[PET-MAD-S 1.6 (machine-learned potential)] Pb5SnS5Se in P3m1: formation energy = -0.66 eV/atom
[optPBE-vdW] Sr4N2HCl in R-3m: formation energy = -1.22 eV/atom
[r²SCAN] intermetallic WRh3 in P63/mmc: formation energy = -0.28 eV/atom
[PET-OMAD-S (machine-learned potential)] A15 Mo3Pt in Pm-3n: formation energy = -0.12 eV/atom
[rVV10] SOBr2 in P21/m: formation energy = -0.66 eV/atom
[r²SCAN] intermetallic MgHfRuCu in F-43m: formation energy = -0.25 eV/atom
[HSE] scandium titanium nitride Sc2TiN3 in P-3m1 (remark: doubtful: it includes the strain energy of another functional's geometry): formation energy = -2.01 eV/atom
[r²SCAN] Ga3B4P7 in R3m: formation energy = -0.24 eV/atom
[DFT-LDA] NbMoSSe3 in P3m1 (remark: doubtful: it includes the strain energy of another functional's geometry): formation energy = -0.89 eV/atom
[r²SCAN] ScWO4 in Cmmm: formation energy = -2.85 eV/atom
[HSE] SrLaAg2Ga2 in P-3m1 (remark: doubtful: it relaxed to a cell whose proportions differ from the given one's by over 8%): formation energy = -0.43 eV/atom
[optB88-vdW] intermetallic CoNi2CuAl4 in Pmmm: formation energy = -0.53 eV/atom
[PET-OMat-S (machine-learned potential)] indium sulfide InS in F-43m (remark: doubtful: it includes the strain energy of another functional's geometry): formation energy = -0.27 eV/atom [lab value: InS (Pnnm): formation enthalpy = -138.1 kJ/mol (298.15 K)]
[PET-OMat-S (machine-learned potential)] ordered Ta0.5Nb0.5 in P21/m: formation energy = 0.00 eV/atom
[MACE-MPA-0 (machine-learned potential)] intermetallic LaAu2Pb2 in I4/mmm (remark: doubtful: it relaxed to a cell whose proportions differ from the given one's by over 8%): formation energy = -0.28 eV/atom
[RPA@r2SCAN] NbO in P-6m2: formation energy = -1.59 eV/atom [lab value: NbO (Pm-3m): formation enthalpy = -419.7 kJ/mol (298 K, Kubaschewski thermochemical tables)]
[vdW-DF] Ag2HgGeTe2S2 in C2: formation energy = -0.24 eV/atom
[r²SCAN] nickel magnesium antimonide Ni2MgSb in Fm-3m: formation energy = -0.20 eV/atom
[SevenNet-0 (machine-learned potential)] CeNI in P4/nmm (remark: doubtful: it includes the strain energy of another functional's geometry): formation energy = -1.67 eV/atom
[GGA-PBEsol] chromium silver sulfide CrAg3S4 in P-43m: formation energy = -0.20 eV/atom
[r²SCAN] scandium aluminum nitride ScAl2N3 in Imm2: formation energy = -1.62 eV/atom
[TM] barium sulfide Ba2S3 in P-1: formation energy = -1.75 eV/atom
[DFT-LDA] Mg2Hg4TeSSe4 in C2/m (remark: doubtful: the cell isn't fully relaxed): formation energy = -0.44 eV/atom
[GGA-PBEsol] intermetallic Pt6SnPb5 in R32: formation energy = -0.28 eV/atom